1. KNa2Cl3 (space group Immm): r2SCAN+D3(BJ) minimum optical phonon frequency ω<sub>min</sub> at the Γ point (imaginary modes negative) 77.28 cm⁻¹
2. titanium tin sulfide (Ti<sub>3</sub>SnS<sub>8</sub>) (space group P-3m1), nanosheet, 1-layer slab: optB88-vdW cleaving energy 0.42 J m-2
3. intermetallic ZnAl<sub>2</sub> (space group P-3m1), In<sub>Al</sub> (next to 12 Al), on 1 of 16 sublattice sites: PBEsol a 2.867 Å, length of lattice vector c 13.47 Å, average distance from the dopant site to its 12 nearest neighbors 2.902 Å, atomic volume change ΔΩ/Ω<sub>0</sub> 2.588 %
4. (11-20)-oriented CaCdAsBr surface (space group P-6m2), 9.6-Å-thick slab: PBE (remark: doubtful: it includes the strain energy of another functional's geometry) E<sub>surf</sub> 0.03 J m-2
5. In<sub>2</sub>GaAl<sub>4</sub>PAs<sub>6</sub> (space group Cm): GFN1-xTB (tight binding) volume 22.9 Å^3/atom
6. tin arsenide (Sn<sub>4</sub>As<sub>3</sub>) (space group R-3m), (10-11) surface plane, 10.6-Å-thick slab: PBE (remark: doubtful: it includes the strain energy of another functional's geometry) E<sub>surf</sub> 0.42 J m-2
7. (10-10)-oriented wurtzite zinc oxide surface, 8.4-Å-thick slab: LDA computed bandgap 1.24 eV; vs observed: bulk ZnO (P63mc): band gap 3.2 eV (bulk)
8. rock-salt PbSe (space group Fm-3m): PBEsol volume 28.4 Å^3/atom; vs observed: volume 28.67 Å³/atom (298 K, diffraction)
9. GeSiO4 (space group P-421m): PBEsol formation energy per atom -2.29 eV/atom
10. ordered PbSe<sub>0.5</sub>Te<sub>0.5</sub> (space group R-3m): PBE (remark: doubtful: it includes the strain energy of another functional's geometry) formation energy per atom -0.46 eV/atom
11. (110)-oriented niobium diarsenide surface (space group C2/m), 12.4-Å-thick slab: PBEsol computed bandgap 0.00 eV; vs observed: bulk NbAs2 (C2/m): band gap 0 eV (a metal, no gap)
12. In4GaAlN6 (space group Cm): MACE-MPA-0 (machine-learned potential) volume 14.2 Å^3/atom
13. layered lithium cobalt oxide, neutral Li<sub>i</sub>, supercell size: 28 atoms: PBEsol (remark: doubtful: the moment doesn't fit the electron count, so bands are partly filled on this k-mesh) net magnetic moment of the simulation cell (spin only) 0.817 μB, largest atomic spin magnetic moment 0.133 μB
14. (001)-oriented alpha-cristobalite germanium dioxide surface (space group P4<sub>1</sub>2<sub>1</sub>2), 11.0-Å-thick slab: PW91 E<sub>vac</sub> − E<sub>CBM</sub> 6.28 eV
15. rhombohedral germanium selenide, nanosheet, 1-layer slab: rSCAN (remark: doubtful) E<sub>vac</sub> − E<sub>CBM</sub> 3.77 eV; vs observed: GeSe (Pnma): electron affinity 4.27 eV (ionisation energy less the band gap)
16. scandium aluminum indium oxide (ScAlIn<sub>2</sub>O<sub>6</sub>) (space group R3): PBEsol conduction-band effective mass 0.32 mₑ
17. (11-20)-oriented Ga<sub>2</sub>AlP<sub>2</sub>As surface (space group P3m1), 5.9-Å-thick slab: PBE+D3 computed bandgap 0.34 eV
18. ZrTiN<sub>2</sub>Cl<sub>2</sub> (space group Pmm2), nanosheet, 3 ML: MACE-MPA-0+D3(BJ) (machine-learned potential) cleaving energy 0.31 J m-2
19. (100)-oriented SnSi<sub>2</sub>CGe<sub>2</sub> surface (space group Imm2), 7.7-Å-thick slab: PBEsol (remark: doubtful: it includes the strain energy of another functional's geometry) E<sub>surf</sub> 1.24 J m-2
20. ordered GaP<sub>0.5</sub>Sb<sub>0.5</sub> (space group Pmc2<sub>1</sub>): MACE-MPA-0+D3(BJ) (machine-learned potential) G<sub>VRH</sub> 36.74 GPa, VRH-averaged elastic modulus E 94.06 GPa, Poisson's ratio from the Hill-averaged bulk and shear moduli 0.280, Vickers hardness predicted by an empirical model 5.547 GPa, longitudinal wave speed c<sub>L</sub> in a polycrystal 4.901 km/s, aggregate shear-wave velocity V<sub>S</sub> 2.708 km/s
21. Cs2ZrPAs (space group Immm), (100) surface, 7.8 Å film: PBE nearest-neighbor distance averaged over all atoms 2.944 Å, film thickness (nucleus to nucleus) 6.073 Å, minimum interatomic distance 2.433 Å
22. (010)-oriented monoclinic hafnium oxide surface, 10.3-Å-thick slab: PBEsol E<sub>vac</sub> − E<sub>CBM</sub> 1.74 eV; vs observed: HfO2 (phase not stated): electron affinity 2.7 eV
23. Mg2CdZn3S3Se3 (space group P31m): HSE06 computed bandgap 2.39 eV
24. ordered Hf<sub>0.25</sub>Zr<sub>0.75</sub>N (space group Pm-3m), Nb<sub>Hf</sub>, on 1 of 4 sublattice sites: PBEsol electronic density of states near the Fermi level (within about 0.4 eV) 0.298 states/eV per atom
25. dinickel phosphide (space group P31m), neutral P<sub>Ni</sub> (11-fold site), P-rich limit, 27-atom supercell: LDA (remark: doubtful: it includes the strain energy of another functional's geometry) E<sub>form</sub> 1.20 eV
26. magnesium zinc chloride (Mg<sub>2</sub>ZnCl<sub>6</sub>), S<sub>Cl</sub> (next to 1 Mg and 2 Zn) in a sheet, on 1 of 18 sublattice sites: LDA (remark: doubtful: it includes the strain energy of another functional's geometry) ΔE<sub>sub</sub> 2.99 eV
27. (10-10)-oriented wurtzite gallium nitride surface (space group P6<sub>3</sub>mc), 11.2-Å-thick slab: revPBE E<sub>vac</sub> − E<sub>VBM</sub> 5.41 eV; vs observed: GaN (P63mc): ionisation energy 7.5 eV (p-type; sum of electron affinity and band gap)
28. Mo3ReSe8 (space group Pmm2), In substituting for Mo (site 1 of 3), 1 in 6: PBE+D3(BJ) electronic density of states near the Fermi level (within about 0.4 eV) 0.548 states/eV per atom
29. (0001)-oriented intermetallic Mn<sub>3</sub>Ir surface (space group P6<sub>3</sub>/mmc), 4.0-Å-thick slab: PBE (remark: doubtful) electronic density of states near the Fermi level (within about 0.2 eV) 1.120 states/eV per atom
30. SnGe (space group R-3m), (0001) surface, 21.5 Å film, hydrogen-capped: PBEsol electronic density of states near the Fermi level (within about 0.2 eV) 0.034 states/eV per atom
31. hexagonal iron germanide, neutral V<sub>Ge</sub> (site 1 of 2), supercell size: 36 atoms: SCAN electronic density of states near the Fermi level (within about 0.4 eV) 0.604 states/eV per atom, spin polarisation of the electronic states near the Fermi level -10.92 %, net magnetic moment of the simulation cell (spin only) 36.88 μB, largest atomic spin magnetic moment 2.255 μB
32. ordered Si<sub>0.375</sub>Ge<sub>0.625</sub> (space group P-43m): PET-OMAD-S (machine-learned potential) aggregate shear-wave velocity V<sub>S</sub> 3.214 km/s, Debye temperature from elastic constants 381.3 K